DFT results

crystal	space group	case	method	remark	result	expt.
WMoO₅	Amm2	-	vdW-DF2	doubtful: it includes the strain energy of another functional's geometry	ΔEf -2.25 eV per atom	-
Li₂PdGa	F4̄3m	(110) face, t_film = 8.5 Å	DFT-LDA	-	density of states within about 0.2 eV of the Fermi energy 0.408 states/eV per atom	-
BaCd2P2	P-3m1	O substituting for P, 1 in 12	DFT (PBEsol)	-	lattice parameter a 4.332 Å; lattice parameter c 7.535 Å; average bond length at the dopant site (4 nearest neighbors) 2.680 Å; lattice volume change on a per-atom basis -1.304 %	-
CsNbF6	R-3	(11-20) surface, 4.0 Å film	DFT (PBEsol)	-	calculated Eg (direct) 5.707 eV	-
BiAsF10	P4/m	-	PBE+D3(BJ)	doubtful: the cell and its end members may not have kept one structure	alloy formation enthalpy from the I4/m parent compounds BiF₅ and AsF₅ 32.51 meV atom⁻¹	-
Ti2IrNiSi2	Pmn21	-	DFT-LDA	-	density of states within about 0.4 eV of the Fermi energy 0.660 states/eV per atom	-
ordered W₀.₅Mo₀.₅Se₂	Pmma	2D slab, number of layers: 2	HSE06@PBE	-	calculated energy gap 1.65 eV	W0.5Mo0.5Se2 (monolayer, P63/mmc): optical gap 1.65 eV (monolayer, 12 K, photoluminescence)
WSiC₂	R3m	-	DFT (r2SCAN)	-	density of states within about 0.4 eV of the Fermi energy 0.371 states/eV per atom	-
HfZrS3Te	Cm	sheet, 3 layers	r2SCAN+D3(BJ)	doubtful	EA 5.09 eV	-
zinc blende cadmium(II) oxide	-	(110) face, t_film = 9.1 Å	optB88-vdW	-	EA 5.37 eV	-
Ge₂Sb₂Se₅	P3̄m1	2D slab, 1 layer thick	r2SCAN+rVV10	-	cleavage energy 0.31 J/m2	-
InGa3O6	R3	neutral Ga vacancy (site 2 of 3), 40-atom cell, from the pure elements	DFT (PBEsol)	doubtful	formation enthalpy 9.07 eV	-
α-silicon nitride	-	neutral N vacancy defect (site 1 of 4), N-rich limit, 28-atom supercell	PET-OMat-S (machine-learned potential)	-	formation enthalpy 5.19 eV	-
HfTiN2	P4/mmm	(110) surface, 6.6 Å film	DFT (PBEsol)	-	average nearest-neighbour interatomic distance 2.118 Å; separation of the film's two opposite outermost atomic planes 4.541 Å; closest atom–atom distance 1.992 Å	-
Zr2NbN3	P-3m1	(10-10) surface, 11.0 Å film	DFT (PBE)	-	density of states within about 0.2 eV of the Fermi energy 0.456 states/eV per atom	-
TaVNb₂O₁₀	Pm	-	revPBE+U	-	CBM effective mass 1.55 m₀	-